According to DFT (r2SCAN), RbAgSe (space group F-43m) has a calculated density of 4.814 g/cc, a nearest-neighbor distance averaged over all atoms of 3.125 angstrom, a unit-cell parameter a of 7.216 angstrom and a mean distance between the silver site and the 4 closest atoms of 3.125 angstrom.
According to DFT (PBEsol), In2N3Sc (space group Cmc21) has a calculated density of 5.827 g/cc, a nearest-neighbor distance averaged over all atoms of 2.112 angstrom, a unit-cell parameter a of 10.58 angstrom, a cell length b of 6.102 angstrom, a cell length c of 5.589 angstrom and a mean distance between the scandium site and the 4 closest atoms of 2.092 angstrom.
According to DFT (PBE), sphalerite-type cadmium selenide (ε_[001] = +3%, uniaxial) has a calculated density of 5.301 g/cc, a nearest-neighbor distance averaged over all atoms of 2.691 angstrom, a minimum distance from Cd to its nearest neighbors of 2.691 angstrom, a d_max from Cd to its first coordination shell of 2.691 angstrom and an average transverse strain of -1.211 %. Experiment gives unstrained CdSe (zincblende, F-43m) a density of 5.74 g/cm³ (300 K).
According to DFT (PBEsol), ReO3-type titanium trifluoride has a calculated density of 2.925 g/cc, a nearest-neighbor distance averaged over all atoms of 1.952 angstrom, a unit-cell parameter a of 3.905 angstrom and a mean distance between the titanium site and the 6 closest atoms of 1.952 angstrom. Experimentally, TiF3 (R-3c) has a density of 2.98 g/cm³.
According to DFT (PBEsol), Si2TaZr (space group Pmmm) has a calculated density of 8.293 g/cc, a nearest-neighbor distance averaged over all atoms of 2.651 angstrom, a unit-cell parameter a of 3.708 angstrom, a cell length b of 3.791 angstrom, a cell length c of 4.677 angstrom and a mean distance between the zirconium site and the 12 closest atoms of 2.882 angstrom.
According to DFT (PBEsol), BaHf2O6Sr (space group Fm-3m) (biaxially strained by +0.8% in the (110) plane) has a calculated density of 7.928 g/cc, a nearest-neighbor distance averaged over all atoms of 2.236 angstrom, a minimum distance from O to its nearest neighbors of 2.066 angstrom, a d_max from O to its first coordination shell of 2.080 angstrom and a strain along the (110) plane normal of -0.539 %.
At the DFT (r2SCAN) level, SnO2 (tin dioxide) (space group P6222) shows a calculated density of 3.651 g/cc, a nearest-neighbor distance averaged over all atoms of 1.928 angstrom, a unit-cell parameter a of 5.998 angstrom, a cell length c of 6.600 angstrom and a mean distance between the tin site and the 4 closest atoms of 1.928 angstrom. In the lab, SnO2 (tetragonal, P42/mnm) shows a density of 7 g/cm³.
According to DFT (PBEsol), Mo2NaO4 (space group Fd-3m) (remark: not the ground state) has a calculated density of 5.443 g/cc, a nearest-neighbor distance averaged over all atoms of 2.081 angstrom, a unit-cell parameter a of 8.797 angstrom and a mean distance between the sodium site and the 4 closest atoms of 2.142 angstrom.
According to DFT (PBE), Cd2Sb2Sr (space group P-3m1) has a calculated density of 5.876 g/cc, a nearest-neighbor distance averaged over all atoms of 3.015 angstrom, a unit-cell parameter a of 4.794 angstrom, a cell length c of 7.893 angstrom and a mean distance between the strontium site and the 6 closest atoms of 3.400 angstrom. When it is measured, a = 4.709, c = 7.822 Å (diffraction).
At the DFT (PBE) level, SrCaZr2O6 (space group P4/mmm) shows a calculated density of 4.704 g/cc, a nearest-neighbor distance averaged over all atoms of 2.243 angstrom, a unit-cell parameter a of 4.154 angstrom, a cell length c of 8.307 angstrom and a mean distance between the zirconium site and the 6 closest atoms of 2.077 angstrom.
At the DFT (PBEsol) level, Ga10MoNb (space group R-3) shows a calculated density of 7.715 g/cc, a nearest-neighbor distance averaged over all atoms of 2.678 angstrom, a unit-cell parameter a of 5.072 angstrom, a cell length c of 25.68 angstrom and a mean distance between the gallium site and the 12 closest atoms of 2.840 angstrom.
According to DFT (PBEsol), GeCSe4 (space group C2/m) has a calculated density of 4.200 g/cc, a nearest-neighbor distance averaged over all atoms of 2.040 angstrom, a unit-cell parameter a of 11.61 angstrom, a cell length b of 6.301 angstrom, a cell length c of 8.677 angstrom and a lattice parameter β (conventional cell) of 93.41 °.